Simulation summary

[PBEsol] SrAg2GeS4 (space group I222): strong optical absorption onset E_onset at 10 μm⁻¹ = 2.292 eV, 589 nm reflectivity = 29.61 %, real refractive index (589 nm) = 3.376, k at 589 nm = 0.188, real refractive index (193 nm) = 2.102, k at 193 nm = 1.870
[HSE06] HfTiO4 (space group I41md): bulk modulus = 229 GPa [observed: HfTiO4 (columbite-type (alpha-PbO2), disordered cations, Pbcn): bulk modulus = 147 GPa (ceramic, 300 K, high-pressure x-ray diffraction)]
[rVV10] RbBaRhF6 (space group F-43m), Cl substituting for F, 4.17% Cl: calculated largest energy gap near the Fermi level = 2.035 eV, calculated energy gap between occupied and unoccupied states = 2.035 eV
[r2SCAN] Rh3NiB2 (space group C2/m), (100) surface, 5.5 Å thick film: D(E) averaged from about 0.2 eV below to about 0.2 eV above EF = 1.151 states/eV per atom